SrSn4Se5 [Immm] / DFT-LDA / calculated energy band gap 0.17 eV
CaPdGa6 [P4/mmm] / HSE / heat of formation -0.47 eV atom⁻¹
cubic antiperovskite Ca3AuN / r²SCAN / cell length a 4.806 angstrom / ρ 4.955 g/cm3 / average distance from each atom to its closest neighbor 2.602 angstrom [observed: a = 4.822 Å (diffraction)]
HfCl2Br2 [P2/c, monoclinic] / r²SCAN+rVV10 / heat of formation -1.99 eV atom⁻¹
NaEuS2 [R-3m] / GGA-PBEsol / DOS near E_F (about ±0.4 eV) 1.288 states/eV per atom / spin polarisation in the vicinity of the Fermi level 97.74 % / largest on-site spin moment 6.334 μ_B
trigonal selenium / vdW-DF2 (remark: doubtful: it relaxed to a cell whose proportions differ from the given one's by over 8%; without LO-TO splitting) / maximum zone-center phonon frequency (no LO-TO splitting) 198 cm⁻¹ [observed: highest zone-centre phonon = 237 cm⁻¹ (trigonal, A1 Raman)]
Rb2ZnO2 [I4/mmm] / DD-r²SCANH / calculated energy band gap 5.02 eV
Al4P2AsSb [R3m, rhombohedral], (0001) plane strained biaxially by -1.5% / r²SCAN / strain-induced change in total energy 5.673 meV atom⁻¹ / direction-averaged in-plane stress σ_ip (positive for tension) -2.654 GPa
HfPdIn [Cmcm, orthorhombic] / r²SCAN / cell length a 4.440 angstrom / unit-cell edge length b 11.42 angstrom / cell parameter along the c axis 4.495 angstrom / ρ 11.65 g/cm3 / average distance from each atom to its closest neighbor 2.790 angstrom
LaRhNiZn [R3m, rhombohedral] / GGA-PBEsol (remark: without LO-TO splitting) / maximum zone-center phonon frequency (no LO-TO splitting) 245 cm⁻¹
NbF2Cl2 [P2/c, monoclinic], under 4.5 GPa / r²SCAN+rVV10 / calculated energy band gap 0.00 eV
Pb3ZrTi2O9 [P4mm] / r²SCAN+rVV10 (remark: doubtful: it relaxed to a cell whose proportions differ from the given one's by over 8%) / directionally averaged hole effective mass (harmonic mean) 0.525 m_e